r2SCAN run on Cs2Ge2O3 (Pnma) finished: formation enthalpy = -1.6 eV per atom
r2SCAN run on Bi2MgS4 (C2/m) finished: formation enthalpy = -0.8 eV per atom
r2SCAN run on T2-Al2MgC2 finished: formation enthalpy = -0.2 eV per atom
r2SCAN run on K2NiF6 (potassium hexafluoronickelate(IV)) (Fm-3m), NSP calculation finished: formation enthalpy = -2.5 eV per atom; vs measured: K2NiF6 (Fm-3m): formation enthalpy = -2.261 eV per atom (at 298 K, by solution calorimetry)
r²SCAN+rVV10 run on Ni2BaGe2 (I4/mmm) finished: formation enthalpy = -0.5 eV per atom
PBEsol run on Re53Sn (R32) finished: formation enthalpy = 0.0 eV per atom
optB86b-vdW run on BiTlCl6 (P312) finished: formation enthalpy = -1.0 eV per atom
r²SCAN+rVV10 run on ThSnCl6 (P-6) finished: formation enthalpy = -2.1 eV per atom
r²SCAN+rVV10 run on elpasolite LuNaCs2Cl6 finished: formation enthalpy = -2.5 eV per atom; vs measured: formation enthalpy = -2390 kJ/mol (ideal cryolite (elpasolite), cubic, single crystal, 298 K, solution calorimetry with thermochemical cycle)
r2SCAN run on Pd3LaB (Pm-3m) finished: formation enthalpy = -0.6 eV per atom
r²SCAN+rVV10 run on LuRu2Si2 (I4/mmm) finished: formation enthalpy = -0.9 eV per atom
r2SCAN run on Zn3V2O8 (Imm2) finished: formation enthalpy = -2.1 eV per atom
r²SCAN+rVV10 run on Be2Ca3F10 (P-1) finished: formation enthalpy = -3.9 eV per atom
r2SCAN run on CoUSb2 (P4/nmm) finished: formation enthalpy = -0.5 eV per atom
r²SCAN+rVV10 run on BiRa3BO3 (P-42_1m) finished: formation enthalpy = -2.4 eV per atom
r2SCAN run on IrLaGe3 (I4mm) finished: formation enthalpy = -0.8 eV per atom